Calculated properties

With DFT (PBEsol), we obtain for rhombohedral lutetium tantalum carbide (LuTaC2) in R-3m (remark: without LO-TO splitting) a highest zone-center phonon of 690 cm⁻¹.
Calculations on TiNbAu in P4/nmm with DFT (PBEsol) (remark: without LO-TO splitting) yield a highest zone-center phonon of 249 cm⁻¹.
Calculations on fluorite-type purple gold (-1.5% (111) biaxial strain, out-of-plane dimension fixed) with r2SCAN meta-GGA (remark: without LO-TO splitting) yield a highest zone-center phonon of 281 cm⁻¹.
With r2SCAN meta-GGA, we obtain for YCu in P63/mmc (on the lattice of YPt) (remark: doubtful; without LO-TO splitting) a highest zone-center phonon of 148 cm⁻¹.
Calculations on Cu2InGaTe4 in I-42m (+1% biaxial strain in the (001) plane) with PET-MAD-S 1.6 (machine-learned potential) (remark: without LO-TO splitting) yield a highest zone-center phonon of 208 cm⁻¹.
Calculations on Heusler AlPd2Zr in Fm-3m (+2% (001) biaxial strain) with DFT (PBEsol) (remark: without LO-TO splitting) yield a highest zone-center phonon of 260 cm⁻¹.
With r2SCAN+D3(BJ), we obtain for triclinic niobium titanium tin sulfide (Nb2TiSnS8) in P-1 (under uniaxial strain of +3% in the [001] direction) (remark: without LO-TO splitting) a highest zone-center phonon of 339 cm⁻¹.
Calculations on tetragonal intermetallic Mg2Sc2Ni in I4/mmm (-2% (001) biaxial strain) with DFT (PBEsol) (remark: without LO-TO splitting) yield a highest zone-center phonon of 269 cm⁻¹.
Calculations on monoclinic CdBa2B2O6 in C2/m (uniaxial strain ∥ [010]: +3%, transverse dimensions constant) with DFT (PBEsol) (remark: without LO-TO splitting) yield a highest zone-center phonon of 1203 cm⁻¹.
With PET-MAD-S 1.6 (machine-learned potential), we obtain for trigonal V4Hf2CN5 in P3m1 (remark: without LO-TO splitting) a highest zone-center phonon of 685 cm⁻¹.
Calculations on chalcopyrite-type CuPN2 (under uniaxial strain of +0.8% in the [001] direction) with r2SCAN meta-GGA (remark: without LO-TO splitting) yield a highest zone-center phonon of 1022 cm⁻¹.
Calculations on D1a Ni4W (under uniaxial strain of -2% in the [100] direction) with DFT (PBEsol) (remark: without LO-TO splitting) yield a highest zone-center phonon of 275 cm⁻¹.
With SevenNet-0 (machine-learned potential), we obtain for hexagonal intermetallic ZrPtSn in P-62m (remark: doubtful: it relaxed to a cell whose proportions differ from the given one's by over 8%; without LO-TO splitting) a highest zone-center phonon of 178 cm⁻¹.
With rVV10, we obtain for monoclinic zirconium molybdate in C2/m (shear strain of +2.25% between the [100] and [010] directions) (remark: without LO-TO splitting) a highest zone-center phonon of 955 cm⁻¹.
When NiSi (Pnma) is measured, the highest zone-centre phonon is 398 cm⁻¹ (film, Raman scattering at room temperature). With HSE06 hybrid DFT, we obtain for B20 nickel monosilicide in P213 (under uniaxial strain of -1.2% in the [001] direction) (remark: without LO-TO splitting) a highest zone-center phonon of 387 cm⁻¹.
Calculations on orthorhombic Be2PN3 in Cmc21 with DFT (PBEsol) (remark: without LO-TO splitting) yield a highest zone-center phonon of 1013 cm⁻¹.
With r2SCAN+D3(BJ), we obtain for monoclinic SnW2S3Se3 in Cm (-0.8% (001) biaxial strain) (remark: without LO-TO splitting) a highest zone-center phonon of 383 cm⁻¹.
Calculations on rhombohedral strontium copper silver arsenide (Sr3CuAg2As3) in R32 (under 6 GPa) with PET-OMat-S (machine-learned potential) (remark: without LO-TO splitting) yield a highest zone-center phonon of 245 cm⁻¹.
Calculations on monoclinic GaSbSeTe2 in C2/m with rVV10 (remark: without LO-TO splitting) yield a highest zone-center phonon of 231 cm⁻¹.
With HSE06+D3, we obtain for 1T-HfSe2 in P-3m1 (-0.8% uniaxial strain along [1-100]) (remark: without LO-TO splitting) a highest zone-center phonon of 230 cm⁻¹.
Calculations on rhombohedral tin mercury zinc sulfide (Sn2Hg2ZnS5) in R3m with DFT (PBEsol) (remark: without LO-TO splitting) yield a highest zone-center phonon of 300 cm⁻¹.
Calculations on monoclinic lithium vanadium fluoride (LiVF6) in C2/m with r2SCAN meta-GGA (remark: without LO-TO splitting) yield a highest zone-center phonon of 689 cm⁻¹.
Calculations on tetragonal AuAg2AsSe4 in I-4 with r2SCAN meta-GGA (remark: without LO-TO splitting) yield a highest zone-center phonon of 239 cm⁻¹.
Calculations on cubic intermetallic PdAl in P213 with MACE-MPA-0 (machine-learned potential) (remark: without LO-TO splitting) yield a highest zone-center phonon of 299 cm⁻¹.